DFT results

With PBEsol, we obtain for the (110) surface of antifluorite Na2S [Fm-3m] (11.6 Å film) a computed band-gap energy of 2.12 eV. With HSE06, we obtain for CsGeCl3 [R3m] a computed band-gap energy of 2.05 eV. Calculations on rock-salt InN [Fm-3m, No. 225] with PBE+D3 (remark: doubtful: the gap is so narrow that the bands may be crossed or inverted) yield a computed band-gap energy of 0.11 eV. Experiment gives InN (P63mc) a band gap of 0.7 eV (approximate). With LDA, we obtain for a (100)-oriented surface of YB4 [P4/mbm, No. 127] (14.0 Å thick film) a computed band-gap energy of 0.00 eV. In the lab, bulk YB4 (tetragonal, P4/mbm) shows a band gap of 0 eV (a metal, no gap). Calculations on a (110)-oriented surface of vacancy-ordered double perovskite Cs2SnCl6 [Fm-3m, No. 225] (11.0 Å thick film) with HSE06@PBE yield a computed band-gap energy of 4.07 eV. In experiments on bulk Cs2SnCl6 (Fm-3m), the optical gap is 4.89 eV (powder, diffuse reflectance). With HSE06@PBE, we obtain for a (100)-oriented surface of In2AlN3 [Cmc21, No. 36] (15.3 Å thick film) a computed band-gap energy of 1.89 eV. With HSE06@PBE, we obtain for a sheet of Ge2BiSb3Te8 [Pm, No. 6] (1L) a computed band-gap energy of 0.69 eV. With LDA, we obtain for a sheet of InSb3Te6 [Pm, No. 6] (1L) a computed band-gap energy of 0.27 eV. Calculations on ordered In0.75Ga0.25P [Pm, No. 6] with PBE0@PBE yield a computed band-gap energy of 2.10 eV. In experiments on In0.75Ga0.25P (P63mc), the band gap is 1.6 eV (nanostructure, 10 K, photoluminescence assigned to band-to-band emission). Calculations on YScAl4N6 [Pm, No. 6] with HSE06 yield a computed band-gap energy of 2.47 eV. With PBEsol, we obtain for NbP [I41md, No. 109] a computed band-gap energy of 0.00 eV. Experimentally, it has a band gap of 0 eV (a metal, no gap). Calculations on a (10-10) film of CdSe (about 11 Å thick, with Te for the outermost Se) with WC yield a computed band-gap energy of 0.80 eV. Calculations on a (110)-oriented surface of monoclinic In2Ge2O7 (5.3 Å thick film) with HSE06@PBE yield a computed band-gap energy of 3.22 eV. Experiment gives bulk In2Ge2O7 (C2/m) a band gap of 4.43 eV. Calculations on rhombohedral NaNbO3 [R3c, No. 161] with HSE06@PBE yield a computed band-gap energy of 4.57 eV. Measurements on NaNbO3 (Pbcm) find a band gap of 3.78 eV (295 K, spectroscopic ellipsometry). With HSEsol, we obtain for BaSrBi [Imm2, No. 44] (remark: doubtful: the step to a band edge, which was taken from another method's bands, may not hold here) a computed band-gap energy of 0.00 eV. Calculations on ordered Ge1.5Sn1.5N4 [P-6, No. 174] with LDA yield a computed band-gap energy of 1.29 eV. Calculations on a (100)-oriented surface of TiWGe2Si2 [C2, No. 5] (4.2 Å thick film) with r2SCAN yield a computed band-gap energy of 0.00 eV. Calculations on Ta2O5 [Cmmm, No. 65] with PBE0@PBE yield a computed band-gap energy of 4.64 eV. Experimentally, Ta2O5 (phase not stated) has a band gap of 4.2 eV (300 K). With HSE06, we obtain for a sheet of Bi6Te6SeS2 a computed band-gap energy of 1.51 eV. Calculations on beta-ZrNI with PBE+D3(BJ) yield a computed band-gap energy of 0.70 eV. Calculations on a (10-11)-oriented surface of Mo2N [R-3m, No. 166] (12.3 Å thick film) with WC yield a computed band-gap energy of 0.00 eV. Experiment gives bulk Mo2N (phase not stated) a band gap of 0 eV (a metal, no gap). Calculations on Rh3CuPd2 [P-62m, No. 189] with LDA yield a computed band-gap energy of 0.00 eV. With HSE06@PBE, we obtain for a (11-20)-oriented surface of In2AlP2As [P3m1, No. 156] (4.2 Å thick film) a computed band-gap energy of 2.60 eV. Calculations on a (0001) film of Al3Ni2 (~10 Å thick, outermost Al replaced by Pt) with PBEsol yield a computed band-gap energy of 0.00 eV. With HSE06@PBE, we obtain for a (10-10)-oriented surface of ordered Sn0.5Si0.5C [P63mc, No. 186] (5.8 Å thick film) a computed band-gap energy of 1.07 eV. Calculations on CuGaSeTe [Cc, No. 9] with PBEsol yield a computed band-gap energy of 0.22 eV. Measurements on CuGaSeTe (I-42d) find a band gap of 1.4 eV (film, optical transmittance and reflectance). Calculations on a sheet of 2H-VTe2 (2 layers thick) with rev-vdW-DF2 yield a computed band-gap energy of 0.00 eV. Calculations on WMo3O12 [Cm] with HSE06@PBE yield a computed band-gap energy of 3.13 eV. Calculations on a sheet of Ge3S2Se3Te with HSE06 yield a computed band-gap energy of 0.00 eV. With r2SCAN, we obtain for MgSnAs2 [R3m, No. 160] a computed band-gap energy of 0.00 eV. With HSE06@PBE, we obtain for a (110)-oriented surface of ordered Ge0.5Si0.5O2 [I41md, No. 109] (6.5 Å thick film) a computed band-gap energy of 4.62 eV. Calculations on WSnS4 [P-6m2, No. 187] with HSE06 yield a computed band-gap energy of 0.49 eV.